Calculated properties

r²SCAN+D4 run on monoclinic Bi11Sb [Pm] finished: E_exf = 22.3 meV/Å²
r²SCAN+U run on tetragonal CrCl2 [I41/amd] finished: theoretical band gap E_g = 2.0 eV
DFT (PBE) run on tetragonal Hg2Si5O12 [P-4] finished: net spin moment = 0.0 μB per atom
DFT (r2SCAN) run on orthorhombic Rh5Ni2Li8B4 [Amm2] finished: volume per atom = 11 Å³/atom
DFT (r2SCAN) run on tetragonal Al3ZnLa [I4mm] finished: enthalpy of formation = -0.5 eV/atom
DFT (r2SCAN) run on cubic In10Au3 [Pm-3m] finished: crystal density = 8.80 g/cm^3, formation energy with respect to competing phases = 144 meV/atom, E_coh = 2.71 eV/atom, electronic DOS g(E_F) = 0.31 per eV per atom
DFT (r2SCAN) run on monoclinic Li2La3O10B3 [Cm] finished: volume per atom = 13 Å³/atom
hybrid DFT (HSE06) run on trigonal Be2MgP2 [P-3m1] finished: theoretical band gap E_g = 1.3 eV
hybrid DFT (HSE06) run on rhombohedral SnMg5Te3 [R3m] finished: theoretical minimum direct band gap = 1.22 eV
DFT (r2SCAN) run on orthorhombic ZnScSi [Pnma] finished: crystal density = 4.65 g/cm^3, formation energy with respect to competing phases = 4 meV/atom, E_coh = 3.98 eV/atom, electronic DOS g(E_F) = 0.56 per eV per atom
DFT (r2SCAN) run on tetragonal Ga4NiScSi [P4/mmm] finished: net spin moment = 0.0 μB per atom
DFT (PBE) run on hexagonal HfSc2O4S [P63/mmc] finished: theoretical minimum direct band gap = 2.82 eV
r²SCAN+U+rVV10 run on tetragonal VK2Br4F2 [I4/mmm] finished: volume per atom = 26 Å³/atom
DFT (PBE) run on hexagonal Os9Ca2B6 [P6/mmm] finished: net spin moment = 0.0 μB per atom
DFT (r2SCAN) run on monoclinic RhTe4 [P21/c] finished: volume per atom = 29 Å³/atom
DFT (r2SCAN) run on monoclinic FeGe3O8H [Pm] finished: enthalpy of formation = -1.7 eV/atom
r²SCAN+U+rVV10 run on tetragonal MnBr2 [I-42d] finished: theoretical minimum direct band gap = 4.22 eV; vs observed: MnBr2 (P-3m1): band gap 5.1 eV (film, 2 layers, 1.7 K, scanning tunnelling spectroscopy)
an optimally tuned hybrid (PBE-based) run on Rb2O2 [Immm] finished: tuned SR EXX fraction = 35.9 %, spatial spread of the Wannier orbital on which the hybrid functional is tuned = 1.86 Å²
DFT (r2SCAN) run on monoclinic KO2 [C2/c] (remark: the magnetic order is undecided) finished: net spin moment = 0.0 μB per atom
r²SCAN+rVV10 run on sinoite (Si2ON2) finished: net spin moment = 0.0 μB per atom
DFT (r2SCAN) run on tetragonal InRbS2 [I-4m2] finished: crystal density = 3.98 g/cm^3, formation energy with respect to competing phases = 47 meV/atom, E_coh = 3.39 eV/atom
r²SCAN+D4 run on cubic Bi2RhTh2 [Pn-3m] finished: theoretical band gap E_g = 0.0 eV
r²SCAN+rVV10 run on monoclinic Y2BrCl5 [Pm] finished: crystal density = 3.71 g/cm^3, formation energy with respect to competing phases = 12 meV/atom, E_coh = 4.68 eV/atom
r²SCAN+rVV10 run on tetragonal InCsTe2 [I4/mcm] finished: enthalpy of formation = -0.9 eV/atom
PBEsol+DMFT at 1200 K, paramagnetic run on trigonal CoSb2O6 [P-31m], double counting: following, kelvin: 1200 finished: DMFT-calculated electronic gap of the paramagnet = 2.1 eV, largest long-time local moment (z component, paramagnetic DMFT) = 2.9 μ_B, maximum DMFT instantaneous local moment √⟨m_z²⟩ = 2.93 μ_B; vs observed: CoSb2O6 (P42/mnm): optical gap 1.82 eV (powder, UV-visible spectroscopy)
r²SCANh run on tetragonal GaZn2CuSe4 [P-42m] finished: net spin moment = 0.0 μB per atom
hybrid DFT (HSE06) run on orthorhombic TaCsSe3 [Cmc21] finished: theoretical minimum direct band gap = 0.45 eV
r²SCAN+U run on rhombohedral CuFeB2O6 [R-3] finished: theoretical minimum direct band gap = 1.12 eV
DFT (r2SCAN) run on cubic Ir7Y4Ge6 [Im-3m] finished: crystal density = 12.15 g/cm^3, formation energy with respect to competing phases = -71 meV/atom, E_coh = 6.21 eV/atom, electronic DOS g(E_F) = 0.30 per eV per atom
DFT (r2SCAN) run on Hf2Zr3N6 [C2/m] finished: enthalpy of formation = -1.9 eV/atom
r²SCAN+rVV10 run on cubic BiBaCs [F-43m] finished: volume per atom = 54 Å³/atom
DFT (r2SCAN) run on hexagonal Be2Pt6GdRb [P6/mmm] finished: net spin moment = 0.7 μB per atom